Computed values

With B3LYP, we obtain for K2Si2O5 in Cc (remark: it relaxed far from the starting structure) a V/N of 16.0 Å^3/atom. As measured, K2Si2O5 (Cc) has a volume of 15.15 Å³/atom (150 K, diffraction).

With DFT-PBE, we obtain for tetragonal Cr₅Ge₃ in I4/mcm, tetragonal a V/N of 13.1 Å^3/atom.

Calculations on triclinic TlInP₂Se₆ in P-1, triclinic with PBE+D3 (remark: D3 may have made this false) yield a V/N of 26.1 Å^3/atom. In the lab, TlInP2Se6 (P-1) shows a volume of 26.06 Å³/atom (175 K, diffraction).

With r2SCAN0, we obtain for orthorhombic Ru₂Si₃ a V/N of 13.4 Å^3/atom. Experimentally, it has a volume of 13.45 Å³/atom (diffraction).

With optB88-vdW, we obtain for Heusler Rh₂CuSn a V/N of 15.0 Å^3/atom. Measurements on Rh2CuSn (Fm-3m) find a volume of 14.51 Å³/atom (diffraction).

Calculations on monoclinic CaB₄O₇ in P2₁/c, monoclinic with hybrid DFT (HSE06) yield a V/N of 10.0 Å^3/atom.

Calculations on CaSnSiO5 in C2/c with BLYP yield a V/N of 13.1 Å^3/atom. Experimentally, it has a volume of 12.17 Å³/atom (diffraction).

With r2SCAN0, we obtain for Heusler Ni₂HfGa a V/N of 13.5 Å^3/atom. When Ni2HfGa (Fm-3m) is measured, the volume is 13.81 Å³/atom (diffraction).

With PBE+D3, we obtain for cubic Er₂CdS₄ in Fd-3m, cubic a V/N of 24.4 Å^3/atom. As measured, Er2CdS4 (Fd-3m) has a volume of 24.42 Å³/atom (diffraction).

With vdW-DF3-opt2, we obtain for NaCl-type RbBr a V/N of 39.9 Å^3/atom. In experiments on it, the volume is 40.65 Å³/atom (diffraction).

Calculations on AlB2-type YB₂ with rev-vdW-DF2 yield a V/N of 12.0 Å^3/atom. In the lab, YB2 (P6/mmm) shows a volume of 12.12 Å³/atom (diffraction).

With AM05, we obtain for orthorhombic Dy₄GaSbS₉ in Aea2, orthorhombic a V/N of 21.2 Å^3/atom. Measurements on it find a volume of 21.73 Å³/atom (293 K, diffraction).

With vdW-DF3-opt2, we obtain for β-HfB₂O₅ a V/N of 8.5 Å^3/atom.

With BEEF-vdW, we obtain for orthorhombic Cu₂ZnSiS₄ in Pmn2₁, orthorhombic a V/N of 18.8 Å^3/atom. Experiment gives it a volume of 18.26 Å³/atom (296 K, diffraction).

Calculations on TlAgSe2 in P-31m with r2SCAN-L yield a V/N of 28.9 Å^3/atom. In experiments on it, the volume is 28.01 Å³/atom (diffraction).

With BLYP, we obtain for chiolite Na₅Al₃F₁₄ a V/N of 12.5 Å^3/atom. Experimentally, it has a volume of 11.63 Å³/atom (diffraction).

Calculations on CoGa3 in P42/mnm with PBE0 yield a V/N of 15.2 Å^3/atom. Experimentally, it has a volume of 15.60 Å³/atom (diffraction).

Calculations on L12 FePt3 in Pm-3m with r2SCAN-L yield a V/N of 14.9 Å^3/atom. When it is measured, the volume is 14.42 Å³/atom (diffraction).

Calculations on ThCr2Si2-type LaPd₂As₂ with optB86b-vdW yield a V/N of 19.4 Å^3/atom.

Calculations on C40 VSi₂ in P6₄22, hexagonal with MS2 yield a V/N of 12.5 Å^3/atom. Experimentally, it has a volume of 12.82 Å³/atom (diffraction).

With MS2, we obtain for MnPt in P4/mmm a V/N of 14.3 Å^3/atom. In experiments on MnPt (P4/mmm), the volume is 14.66 Å³/atom (diffraction).

With BLYP, we obtain for monoclinic RbAuI₃ in C2/m, monoclinic (remark: it relaxed far from the starting structure) a V/N of 53.2 Å^3/atom. Experimentally, it has a volume of 40.85 Å³/atom (295 K, diffraction).

With rev-vdW-DF2, we obtain for gamma′-Ni₃Al in Pm-3m, cubic a V/N of 11.1 Å^3/atom.

Calculations on orthorhombic BaZn₂As₂ with DFT-PBE yield a V/N of 23.7 Å^3/atom. Experiment gives it a volume of 23.19 Å³/atom (diffraction).